At the PBE level, PtAuIn4 (R-3m) shows a bulk modulus of 69 GPa. According to HSE06, orthorhombic Ba2O9SrTi3 (Amm2) has a calculated widest gap near the Fermi level of 3.479 eV and a calculated gap between filled and empty levels of 3.479 eV. Measurements on Cd5SeTe4 (alloy, F-43m) find a band gap of 1.43 eV (photoluminescence). At the r2SCAN level, rhombohedral Cd5SeTe4 (R3m) shows a calculated widest gap near the Fermi level of 0.870 eV and a calculated gap between filled and empty levels of 0.870 eV. According to r2SCAN, the neutral Cu_Te defect in tetragonal BiCuOTe (P4/nmm) (32-atom cell, from the pure elements) (remark: doubtful: it includes the strain energy of another functional's geometry) has a formation energy of 2.55 eV. According to PBEsol, the neutral Vac_Ni defect (site 2 of 2) in tetragonal CoNi3 (I4/mmm) (32-atom cell) has a density of states within about 0.4 eV of the Fermi level of 1.345 states/eV per atom, a spin polarisation near the Fermi level of -65.91 %, a net spin moment of the cell of 28.05 μB and a largest spin moment on one atom of 1.760 μB. According to PBEsol, the (100) surface of tetragonal NRuW (P4/nmm) (7.0 Å film) has a density of states within about 0.2 eV of the Fermi level of 0.665 states/eV per atom. According to PBEsol, the (10-10) surface of trigonal CNb2 (P-3m1) (8.1 Å film) has a work function of 3.32 eV. When InN (P63mc) is measured, the band gap is 0.7 eV (300 K, direct). According to LDA, rock-salt InN (remark: doubtful: the gap is so narrow that the bands may be crossed or inverted) has a calculated smallest direct gap of 0.933 eV. According to PBE, the (11-20) surface of rhombohedral CdS2Zn (R3m) (9.9 Å film) has an electron affinity of 4.04 eV. At the PBE level, the (001) surface of alpha-MoSi2 (I4/mmm) (15.6 Å film) shows a density of states within about 0.2 eV of the Fermi level of 0.255 states/eV per atom. At the PBEsol level, WGe2 (I4/mmm) shows a density of states within about 0.2 eV of the Fermi level of 0.281 states/eV per atom and a mean Fermi velocity of 4.652 10⁵ m/s. At the EAM (force field) level, cubic CuNi3 (Pm-3m) shows a volume of 11.3 Å³/atom. At the LDA level, orthorhombic InN4Sc3 (Cmmm) shows a calculated band gap of 0.64 eV. At the PBEsol+D3(BJ) level, a sheet of Mg2SnBr6 shows an electron affinity of 3.56 eV. According to rev-vdW-DF2, a sheet of 2H-WTe2 (P63/mmc) (4 layers) (remark: doubtful) has a height between the outermost atoms of 24.78 Å and a mean spacing of the layers of 7.046 Å. According to revPBE, orthorhombic BiIn2Ni6Sb (Pmm2) (remark: doubtful: it includes the strain energy of another functional's geometry) has a formation energy of 0.01 eV/atom. At the SevenNet-l3i5 (machine-learned potential) level, Co2NiSi6 (P-3m1) shows a formation energy of -0.47 eV/atom. According to PET-OMat-S (machine-learned potential), monoclinic HfS2Se2Ta (Pm) (remark: doubtful: it includes the strain energy of another functional's geometry) has a formation energy of -1.15 eV/atom. According to rVV10, a neutral S vacancy (site 1 of 4) in 6R-TaS2 (R3m) (24-atom cell) has a density of states within about 0.4 eV of the Fermi level of 0.574 states/eV per atom. According to EAM (force field), the (100) surface of gamma-TiCu (P4/nmm) (9.2 Å film) has a surface energy of 1.69 J/m2. According to PBE, the (10-10) surface of trigonal C3HfTa2 (P-3m1) (5.5 Å film) has a work function of 4.66 eV. According to PBE, ScGaAl2O6 (R3) has a mean electron effective mass of 0.44 m_e. According to PET-OMat-S+D3(BJ) (machine-learned potential), monoclinic GeMg2N4Sn (Pc) has a volume of 12.9 Å³/atom. At the LDA level, hexagonal CrMo2N4Ta (P-6m2) shows a density of states within about 0.4 eV of the Fermi level of 0.470 states/eV per atom.